Calculated properties

Formula, Space group, Case, Method, Volume [Å³/atom], experiment
CrCoIrPdPtZn3, P4mm, -, r2SCAN meta-GGA, 13.6, -
zirconium ruthenium phosphide ZrRuP2, Pnma, no spin, r2SCAN+rVV10, 17.2, -
LuGa3O6, P21/c, -, r2SCAN meta-GGA, 11.7, -
yttrium tin tantalum nitride YSn2TaN4, P-3m1, -, r2SCAN+rVV10, 15.2, -
LiBC2O6, I-42d, -, r2SCAN meta-GGA, 9.9, -
zinc beryllium oxide Zn2BeO3, P2_1, -, r2SCAN meta-GGA, 9.9, -
copper cadmium oxide CuCdO2, Pmma, -, r2SCAN+U, 11.7, -
γ-antimony sesquioxide, -, -, r2SCAN meta-GGA, 17.3, Sb2O3 (Fd-3m): volume = 17.17 Å³/atom (diffraction)
Zr2SnO5, P21/m, -, r2SCAN+rVV10, 14.5, -
ClF·HF, P21, -, rev-vdW-DF2, 14.6, -
platinum tin selenide PtSnSe4, P2/m, no spin, r2SCAN+rVV10, 23.8, -
Ni7Fe22O40, C2, -, r2SCAN+U, 10.6, -
molybdenum carbide Mo4C, P-3m1, -, r2SCAN meta-GGA, 13.9, -
ScTi4Co3Pd12 intermetallic, R3m, -, r2SCAN meta-GGA, 14.4, -
calcite-type InBO3, R-3c, -, r2SCAN meta-GGA, 10.5, "volume = 10.36 Å³/atom (296 K, diffraction)"
bismuth ruthenium oxide BiRu2O5, Pnn2, -, r2SCAN+rVV10, 12.2, -
Sr4CoFeN4, P21/m, -, r2SCAN meta-GGA, 19.0, -
Zr3Se5, P-1, -, r2SCAN+rVV10, 24.0, -
ordered Mg0.25Zn0.75Te, I-42m, -, HSE06 hybrid DFT, 30.1, -
bismuth niobium oxide Bi2NbO5, P2_1/c, -, r2SCAN+rVV10, 15.1, -
Zn4PF5, I4/mcm, -, r2SCAN+rVV10, 12.4, -
Fe2O3, Pna21, -, r2SCAN+U+rVV10, 10.6, volume = 10.56 Å³/atom (diffraction)
germanium carbide, Immm, -, r2SCAN+rVV10, 16.1, -
potassium barium telluride K2BaTe2, P-3m1, -, r2SCAN+rVV10, 43.0, -